Simulation summary

In2Ga4AlP7 (Imm2), +1% uniaxial strain along [100] by HISS => calculated energy band gap 2.2 eV
Zr2AuAl2 (P4/mbm) by r2SCAN => mean density of states in a window of roughly ±0.2 eV centred on EF 0.315 states/eV per atom
CdGaBiSe (R3m) by MS2 => mean density of states in a window of roughly ±0.2 eV centred on EF 0.030 states/eV per atom
CdHg3Te4 (I-42m) by PET-OMAD-S (machine-learned potential) (remark: without LO-TO splitting) => highest-frequency Γ mode without LO–TO splitting 148 cm⁻¹
MnFeGa (I4mm) by PBEsol => lowest zone-centre optic mode frequency (negative when imaginary) 217.8 cm⁻¹
BeZn5Te6 (P3m1) by EV93 => average high-frequency dielectric constant 7.679, n_avg (long-wavelength limit, mean over directions) 2.771
Ca2CuZn (R3m) by rVV10+SOC => mean density of states in a window of roughly ±0.2 eV centred on EF 0.671 states/eV per atom
W2IrNi (Pmmm) by PBEsol => lowest zone-centre optic mode frequency (negative when imaginary) 94.39 cm⁻¹, EPC constant λ 0.409, electron mean free path (EMFP) at 300 K 7.550 nm
LaSbAs2O8 (I-4) by PBEsol => cell volume per atom 13 Å³/atom
B20 NiSi (P2_13), +2.4% uniaxial strain along [001] by vdW-DF2 => cell volume per atom 12 Å³/atom; vs measured: unstrained NiSi (Pnma): volume = 12.15 Å³/atom (diffraction)
HfCoP (P-6m2) by HSE06 => K0 207 GPa
CdMg3SeTe3 (Amm2) by PBEsol => K0 40 GPa